Ti2TcAl [Fm-3m] | r2SCAN meta-GGA | modulus of rigidity 72 GPa | Young's modulus E 188 GPa
MgMn2As2 [P-3m1] | r2SCAN meta-GGA | modulus of rigidity 29 GPa | Young's modulus E 76 GPa
Fe8Ga [I4/mmm], (310) surface | r2SCAN meta-GGA | γ_surf 2.3 J/m2
HfCd [P4/nmm] | the Boltzmann equation for a metal (on r2SCAN's electron-phonon coupling, with PBEsol's spin-orbit correction) | electron MFP at room temperature (r²SCAN, incl. SOC correction if any) 9.8 nm | phonon-limited electrical resistivity at room temperature (r2SCAN, including any spin-orbit correction) 21.34 micro-ohm cm | line resistivity at 8 nm linewidth and 300 K (square cross-section, r2SCAN with any spin-orbit coupling correction) 29.2 micro-ohm cm | Drude relaxation time at room temperature (r2SCAN, with any spin-orbit correction) 11.0 fs | resistivity anisotropy ρ_max/ρ_min (r2SCAN, with any spin-orbit correction) 1.43 | ρph(300 K) along the best-conducting direction (r2SCAN, SOC-corrected where applicable) 19.20 micro-ohm cm
LiSr4In3 [R-3m], (0001) surface | r2SCAN+rVV10 | γ_surf 0.6 J/m2
Cd5OS4 [I-4] | r2SCAN+rVV10 | maximum electromechanical coupling coefficient k_t² 3.0 % | maximum longitudinal piezoelectric strain coefficient 10.6 pC/N | highest longitudinal piezoelectric stress constant 0.52 C/m2 | largest thin-film transverse piezoelectric coefficient e31,f 0.54 C/m2 | g33,max 113.1 mV m/N | max. harvester FoM e31,f²/ε 3.3 GPa
Ag2ZnO4 [I4_1/amd], carriers: electrons, per-atom: 0.05 | GGA-PBEsol | superconducting transition temperature at a doping of 0.05 electrons per atom 0.2 K | Tc (anisotropic, 0.05 e⁻/atom doping) 0.6 K | EPC constant λ for n-type doping of 0.05 electrons/atom 0.32 | Allen-Dynes logarithmic average frequency ωln for n-type doping of 0.05 carriers per atom 20.8 meV
pyrite-type NiP2 | r2SCAN meta-GGA | average volume per atom 13 Å3/atom [experiment: NiP2 (C2/c): volume = 14.59 Å³/atom (diffraction)]
ordered Mg0.125Zn0.875Te [F-43m] | a fit to the RPA's screening (on r2SCAN's bands) | screening parameter 1.16 Å⁻¹
ordered Zr0.75Ti0.25O2 [P-43m] | r2SCAN meta-GGA | phonon thermal conductivity κph in the direction where it is highest, from the Boltzmann equation with r2SCAN at room temperature 4.95 W/(m·K)
Y2ZrO5 [Pnma] | HSE06 hybrid DFT | calculated band gap 4.7 eV
Nb2CAs MAX phase [P6_3/mmc] | r2SCAN+rVV10 | net transport spin polarization along the majority-spin direction 0.00 % | square root of the Fermi-surface average of v_F² 6.74 10⁵ m/s | min. plasma freq. over all directions 4.85 eV | ρλ product 12.7 10⁻¹⁶ Ω m² | resistivity times electron mean free path along the axis where the product is smallest 10.7 10⁻¹⁶ Ω m² | ρ × λ (worst-case axis) 14.0 10⁻¹⁶ Ω m²
Re2N [P-31m] | r2SCAN meta-GGA | formation energy from the elements 0.4 eV/atom [experiment: Re2N (phase not stated): formation enthalpy = 4.1 kJ/mol (298 K)]
Ca3Pd2Ga2 [Pbcm], wavelength: 633, thickness: 10 | GGA-PBEsol | smallest principal plasma frequency ħω_p 1.55 eV | intermediate-to-maximum principal plasma frequency ratio 0.70 | reflectivity R(λ = 633 nm) 67 % | −Re(ε)/Im(ε) at a wavelength of 633 nm 0.74 | perceptual lightness L* 85 | CIE a* -3
CdSiP2 chalcopyrite | optB86b-vdW | formation energy from the elements -0.2 eV/atom [experiment: formation enthalpy = -108.8 kJ/mol]
Zn4OSe3 [P-43m], temperature: 300, carriers: holes, doping: 19 | r2SCAN meta-GGA | ratio of the maximum p-type power factor along the best axis to the worst-axis power factor at the same carrier concentration (AMSET, 300 K) 1.0 | peak p-type ZT at room temperature with an assumed lattice thermal conductivity 0.55 | hole deformation potential 2.2 eV | electronic relative permittivity εel provided to AMSET 6.6 | εs (AMSET input) 11.1
Nb2Ga4C5 [R-3m] | r2SCAN meta-GGA | magnetic moment 0.0 μ_B/atom
Hf3CN2 [Immm] | r2SCAN meta-GGA | magnetic moment 0.0 μ_B/atom
ScZr4Te8 [R-3m] | r2SCAN meta-GGA | compression modulus 44 GPa
Li2AgPS4 [Pmn2_1] | r2SCAN meta-GGA | magnetic moment 0.0 μ_B/atom
MgAg5Al2 [I4/mmm] | r2SCAN meta-GGA | net transport spin polarization along the majority-spin direction 0.00 % | min. plasma freq. over all directions 7.17 eV | ωp (maximum over directions) 7.65 eV | ρλ product 11.7 10⁻¹⁶ Ω m² | resistivity times electron mean free path along the axis where the product is smallest 10.9 10⁻¹⁶ Ω m² | ρ × λ (worst-case axis) 12.2 10⁻¹⁶ Ω m²
LaAu4In [F-43m] | r2SCAN meta-GGA | formation energy from the elements -0.5 eV/atom
hematite (Fe2O3) | HSE06, on the structure from r2SCAN+U, of the electrons alone, at long wavelengths | optical anisotropy Δn 0.112 | RI 2.469 [experiment: size of the birefringence = 0.28 (haematite, at 589 nm), refractive index = 3.22 (hematite, at 589 nm)]
Ag2CuSbTe4(103) [I-42m] | r2SCAN+rVV10 | γ_surf 0.4 J/m2
Zr3Zn3N [Fd-3m] | r2SCAN, from the optical spectrum | ħω_p (Drude) 1.92 eV
MgGa2S4 [R-3m] | HSE06 hybrid DFT | calculated smallest direct band-gap energy Eg,dir 2.29 eV | bandgap calculated with spin–orbit coupling (SOC) 2.25 eV
La4GeTe3 [I4/mmm] | Ziman's formula (on r2SCAN's electron-phonon coupling, with PBEsol's spin-orbit correction) | phonon-limited TCR at room temperature (r2SCAN, including any SOC correction) 0.347 % per K
SrMg3SnN4 [Cm] | TASK | calculated direct–fundamental bandgap difference (TASK) 0.03 eV
Sr2La2O5 [Cmce], gap: HSE06, wavelength: 2000, pitch: 900, height: 1000 | r2SCAN+rVV10 with the gap of HSE06, with independent particles | n_film(2000 nm) 2.01 | 2000 nm k value of the film 0.00
BaTiSe3 [P6_3/mmc] | r2SCAN+rVV10 | average volume per atom 26 Å3/atom
ZrVO4(11-1) [P2/c] | r2SCAN meta-GGA | γ_surf 1.0 J/m2
LiPF6·3H2O [P6_3mc] | BSE on r2SCAN | O K-edge linear dichroism 5.46 Mb | E_CBM − E_peak for the first O K-edge XANES peak (BSE) 3.6 eV